Formula & Space group & Case & Method & Mean atomic volume [Å3/atom] & expt. \\
\hline
LiAlGe & F-43m & - & PBEsol & 17.6 & volume = 17.81 Å³/atom (293 K, diffraction) \\
B1 BaS & - & under biaxial strain of -0.75% in the (111) plane & PET-OMat-S+D3(BJ) (machine-learned potential) & 32.3 & unstrained BaS (Fm-3m): volume = 32.58 Å³/atom (diffraction) \\
IrPtNiAl$_{3}$ & P4mm, no. 99 & - & SevenNet-l3i5 (machine-learned potential) & 13.6 & - \\
rock-salt PbTe & - & under biaxial strain of +0.5% in the (001) plane & GFN1-xTB (tight binding) & 30.5 & unstrained PbTe (Fm-3m): volume = 33.90 Å³/atom (diffraction) \\
AlGaP2 & P-4m2 & - & PET-OMAD-S (machine-learned potential) & 20.3 & - \\
breithauptite (NiSb) & P6$_{3}$/mmc, no. 194 & uniaxially strained by +3% along [0001] & r²SCAN & 17.4 & unstrained NiSb (P63/mmc): volume = 17.22 Å³/atom (diffraction) \\
rutile-type RuO$_{2}$ & - & - & PBE & 10.6 & volume = 10.45 Å³/atom (diffraction) \\
face-centered cubic K & - & - & PET-OMAD-S (machine-learned potential) & 71.1 & K (Im-3m): volume = 75.62 Å³/atom (diffraction) \\
zinc-blende AlP & - & under biaxial strain of -0.5% in the (001) plane & GFN1-xTB (tight binding) & 21.4 & - \\
α-GaN & - & under biaxial strain of -1.5% in the (0001) plane & CHGNet 0.3.0+D3(BJ) (machine-learned potential) & 11.3 & unstrained GaN (P63mc): volume = 11.52 Å³/atom (diffraction) \\
zinc-blende BP & F-43m & - & PBEsol & 11.6 & volume = 11.77 Å³/atom (diffraction) \\
ZrGa2Al & Fm-3m & - & PBEsol & 17.6 & - \\
LaZn$_{5}$ & P6/mmm, no. 191 & - & PBEsol & 17.4 & volume = 18.36 Å³/atom (296 K, diffraction) \\
K2Te & Fm-3m & - & PW91 & 45.8 & volume = 46.50 Å³/atom (diffraction) \\
MgTe & Fm-3m & - & PBEsol+D3(BJ) & 24.6 & MgTe (P63mc): volume = 33.00 Å³/atom (diffraction) \\
rock-salt CsF & - & - & PBEsol & 26.3 & volume = 27.11 Å³/atom (diffraction) \\
Zn2SeTe & P-4m2 & at 4 GPa & PBEsol & 23.6 & - \\
D022 NbPd$_{3}$ & I4/mmm, no. 139 & - & r²SCAN & 15.3 & volume = 14.90 Å³/atom (diffraction) \\
hcp Y & P63/mmc & - & SCAN & 33.2 & volume = 33.01 Å³/atom (diffraction) \\
BeZnS$_{2}$ & P3m1, no. 156 & uniaxially strained by +1% along [0001] & SevenNet-0 (machine-learned potential) & 17.5 & - \\
B2 YAu & Pm-3m & - & AM05 & 22.1 & volume = 22.54 Å³/atom (diffraction) \\
ordered AlSb$_{0.75}$P$_{0.25}$ & P$\bar{4}$3m, no. 215 & - & PBE+D3(BJ) & 26.7 & - \\
cubic ZnS & - & under biaxial strain of -1.2% in the (001) plane & Stillinger-Weber (force field) & 19.6 & unstrained ZnS (F-43m): volume = 19.09 Å³/atom (diffraction) \\
LaZn & Pm-3m & - & PET-OMAD-S (machine-learned potential) & 24.9 & volume = 26.37 Å³/atom (diffraction) \\
fluorite-type AuGa$_{2}$ & - & - & r²SCAN & 18.9 & volume = 18.57 Å³/atom (diffraction) \\
ordered Si$_{0.5}$Ge$_{0.5}$ & Pmma, no. 51 & - & PBEsol & 21.3 & - \\
RhCuAl$_{2}$ & P4/mmm, no. 123 & - & PET-OMAD-S (machine-learned potential) & 13.0 & - \\
vacancy-ordered double perovskite Cs2SnCl6 & Fm-3m & -1% biaxial strain in the (001) plane & PBEsol & 30.4 & unstrained Cs2SnCl6 (Fm-3m): volume = 30.77 Å³/atom (diffraction) \\
CsCl-type RuSi & Pm-3m & +0.75% uniaxial strain along [110] & PBE & 12.7 & - \\
LaOCl & P4/nmm & - & PET-MAD-S 1.6 (machine-learned potential) & 19.5 & volume = 19.47 Å³/atom (293 K, diffraction) \\
rock-salt NaF & - & - & PBE+D3(BJ) & 12.2 & volume = 12.44 Å³/atom (303 K, diffraction) \\
Ni$_{3}$Si & Pm$\bar{3}$m, no. 221 & uniaxially strained by +0.8% along [111] & PET-MAD-S 1.6 (machine-learned potential) & 10.4 & - \\